Al3B3Sb4As2 in P3m1, trigonal by LDA -> density of states N(E) averaged over approximately EF ± 0.4 eV 0.102 states/eV per atom
ferroelectric LiTaO3 in R3c by PBEsol -> mean atomic volume 10.5 Å^3/atom; vs lab value: volume = 10.57 Å³/atom (293 K, diffraction)
Lu4AsTe3 in Cmmm, orthorhombic, pressure: 0.5 GPa by HSE06 -> calculated electronic band gap 0.00 eV
Nb2W3TiC6 in P4mm, tetragonal by PET-OMat-S (machine-learned potential) -> polycrystalline shear modulus in the Voigt-Reuss-Hill approximation 163.7 GPa, Hill Young's modulus EH 417.6 GPa, elastic stiffness constant C11 528.4 GPa, elastic stiffness constant C12 262.4 GPa, elastic stiffness constant C13 171.4 GPa, elastic stiffness constant C33 535.9 GPa
NaSrSb in P6_3/mmc, hexagonal by LDA -> mean atomic volume 29.9 Å^3/atom
Ti2SnPtS8 in P3m1, trigonal, under biaxial strain of -1.6% in the (0001) plane by GW (G0W0 from HSE06) -> calculated smallest valence-to-conduction band gap at the same k-point 1.575 eV
Hf3C2Sb in P6_3/mmc, hexagonal, under biaxial strain of -1.5% in the (0001) plane by PBEsol -> mean atomic volume 15.0 Å^3/atom
C22H4F8O2 in P-1, at 4 GPa by HSE06+D3(BJ) -> calculated smallest valence-to-conduction band gap at the same k-point 2.559 eV
CaNi4In2Sn in R-3m, rhombohedral by BLYP -> calculated electronic band gap 0.00 eV
Pb5Sn3 in P4/mmm, tetragonal by rev-vdW-DF2 -> softest optical mode frequency at q = 0 (negative if unstable) 20.15 cm⁻¹
Ba2AlTaO6 (barium aluminum tantalate) in Fm-3m, cubic by HSE06 -> formation energy per atom -3.15 eV/atom
cubic rubidium cadmium fluoride by LDA -> strong-absorption onset (α = 10 μm⁻¹) 4.997 eV, optical reflectivity at a wavelength of 589 nm 5.546 %, 589 nm refractive index 1.616, extinction coefficient at 589 nm 0.000, 193 nm refractive index 1.665, extinction coefficient at 193 nm 0.623
Au4ZnCdO8 in F-43m, cubic by LDA -> mean atomic volume 13.0 Å^3/atom
W2Co3Cu in R-3m, rhombohedral by PBEsol -> bulk modulus B 294 GPa
Rh2Pd3 in R-3m, rhombohedral, pressure: 4 GPa by SG4 -> density of states N(E) averaged over approximately EF ± 0.2 eV 1.678 states/eV per atom
BaCa2ZnSi2O8 in P-3m1, trigonal by rigid-ion Morse (force field) -> polycrystalline shear modulus in the Voigt-Reuss-Hill approximation 52.35 GPa, Hill Young's modulus EH 134.7 GPa, elastic stiffness constant C11 167.2 GPa, elastic stiffness constant C12 71.97 GPa, elastic stiffness constant C13 54.64 GPa, elastic stiffness constant C33 261.7 GPa